compound; space group; system; method; remark; result; experimental value
cubic NiIrRa2O6; Fm-3m; point defect Cu(Ni), 1 in 4; DFT (r2SCAN); -; "a-axis length 8.169 Å; relative variation of the volume per atom 0.335 %"; -
monoclinic YNaO2; C2/c; point defect V(Y)^× (site 1 of 2), 32-atom cell; DFT (r2SCAN); -; "average outward movement of the atoms coordinating the defect site 0.219 Å; largest atomic shift in the host crystal 0.281 Å"; -
monoclinic ZnMgSr4Sb2As2; Cm; -; MACE-MPA-0+D3(BJ) (machine-learned potential); -; V/N 29.4 Å³ per atom; -
rhombohedral Al2CuNi; R3m; (11-20) slab, 8.2 Å film; r2SCAN+rVV10; -; average DOS within approximately ±0.2 eV of the Fermi level 0.515 states/eV per atom; -
hexagonal MoTa2N3; P-6m2; (11-20) slab, 7.3 Å film; HISS; -; average DOS within approximately ±0.2 eV of the Fermi level 0.235 states/eV per atom; -
HfNbMnCo; F-43m; -; DFT (PBEsol); -; a-axis length 6.143 Å; -
rhombohedral Ag3CuZn4; R-3m; -; DFT (r2SCAN); -; V/N 15.0 Å³ per atom; -
trigonal Ta2Hf3S3Se7; P3m1; point defect Cl(Se) (site 4 of 7), 1 in 21; HSE06+D3(BJ); -; average DOS within approximately ±0.4 eV of the Fermi level 0.289 states/eV per atom; -
cubic ZnAgScY; F-43m; -; PET-OMAD-S (machine-learned potential); -; V/N 20.6 Å³ per atom; -
rhombohedral SnPd4Sc2Mg; R-3m; (11-20) slab, 4.6 Å film; HISS; doubtful; average DOS within approximately ±0.2 eV of the Fermi level 0.369 states/eV per atom; -
melilite CoSr2Ge2O7; -; -; DD-r2SCANH; -; "calculated energy gap between occupied and unoccupied states 4.408 eV; largest local spin magnetic moment μ_spin 2.622 μ_B"; ordered moment = 2.81 μB (for Co, 2.5 K, neutron powder diffraction)
orthorhombic AuFe3O; Cmcm; -; r2SCAN+rVV10; -; "average DOS within approximately ±0.4 eV of the Fermi level 0.460 states/eV per atom; spin polarisation of the electronic states near the Fermi level -53.00 %; largest local spin magnetic moment μ_spin 3.199 μ_B"; -
cubic AlP; -; -; hybrid DFT (HSE06); -; "Hill shear modulus 51.49 GPa; isotropic Young's modulus in the Voigt–Reuss–Hill (VRH) scheme 130.0 GPa; elastic stiffness c11 138.2 GPa; elastic stiffness c12 67.64 GPa; elastic stiffness c44 66.35 GPa; Poisson's ratio (Hill) 0.262"; -
orthorhombic AuPd2Hf2; Cmcm; (001) slab, 9.7 Å film; DFT (PBEsol); -; average DOS within approximately ±0.2 eV of the Fermi level 0.698 states/eV per atom; -
Yb2OS2; P21/c; (010) surface, 13.4 Å film; DFT (PBEsol); 4f levels left out; IP 5.79 eV; -
cubic Co7Ti4Si6; Im-3m; point defect Co(Ti)^×, 34-atom cell, from the pure elements; DFT (PBEsol); -; energy of formation 2.08 eV; -
monoclinic Bi2Ba2S5; C2/m; -; hybrid DFT (HSE06); -; calculated energy band gap 2.03 eV; -
PtNi; -; slab cut parallel to the (001) plane, about 8 Å thick, with Ru for the outermost Ni; GAM; doubtful; WF 5.02 eV; -
trigonal Al5BN3As3; P3m1; point defect P(N) (site 1 of 3), 1 in 12; DFT (PBEsol); -; substitution energy 1.21 eV; -
monoclinic Al2SrBa2As4; C2/m; (010) slab, 8.3 Å film; HSE12s; -; IP 3.42 eV; -
IrAsTe; Pmn21; (100) surface, 5.9 Å film; hybrid DFT (HSE06); -; calculated energy band gap 0.16 eV; -
Zr4GaSi; I422; -; r2SCAN+SOC; -; V/N 19.9 Å³ per atom; -
monoclinic ZnBeTe2; Cm; point defect V(Te)^× (site 1 of 4), 32-atom cell, from the pure elements; DFT (r2SCAN); -; energy of formation 3.48 eV; -
monoclinic Ru2Si; C2/m; point defect Ru(Si)^×, 36-atom cell, Si-rich; PET-OMat-S (machine-learned potential); -; energy of formation 3.09 eV; -
triclinic Ba2PN3; P-1; (001) slab, 18.8 Å film; DFT (PBEsol); -; IP 3.39 eV; -
SmRhO3; Pnma; (100) surface, 5.7 Å film; MACE-MPA-0 (machine-learned potential); -; specific surface energy 1.28 J m-2; -
Al2Ge2O7; C2/c; -; DFT (r2SCAN); -; "a-axis length 7.161 Å; b-axis lattice constant 7.741 Å; unit-cell parameter c 9.723 Å; density 4.093 g/cm³; average nearest-neighbor distance 1.741 Å; conventional unit-cell parameter β 110.4 deg"; a = 7.132, b = 7.741, c = 9.702 Å (diffraction structure refinement, on the paper's own axes)
chalcostibite CuSbS2; Pnma; vanadium atom occupying a copper lattice site, 1 in 8; hybrid DFT (HSE06); doubtful: the moment doesn't fit the electron count, so bands are partly filled on this k-mesh; "calculated width of the largest electronic gap close to EF 0.243 eV; calculated energy gap between occupied and unoccupied states 0.000 eV; net magnetic moment of the simulation cell (spin only) 2.999 μ_B; largest local spin magnetic moment μ_spin 2.332 μ_B"; CuSbS2 (Pnma): optical gap = 1.4 eV (taken as an indirect edge, at an unstated temperature, by diffuse reflectance, on a powder)
LaCuO3; R-3c; Al substituting for Cu, 1 in 8; DFT (PBEsol); doubtful; substitution energy -5.84 eV; -
tetragonal Al3CuAg; I4mm; point defect V(Ag)^×, 45-atom cell; DFT (r2SCAN); -; "average outward movement of the atoms coordinating the defect site -0.053 Å; largest atomic shift in the host crystal 0.110 Å"; -
trigonal InTi2Ba3O9; P-3m1; point defect V(Ba)^× (site 1 of 2), 30-atom cell, from the pure elements; DFT (PBEsol); doubtful; energy of formation 9.36 eV; -
trigonal Zn4Cd2S3Te3; P3m1; point defect V(Te)^× (site 3 of 3), 48-atom cell, from the pure elements; PET-MAD-S 1.6 (machine-learned potential); -; energy of formation 3.58 eV; -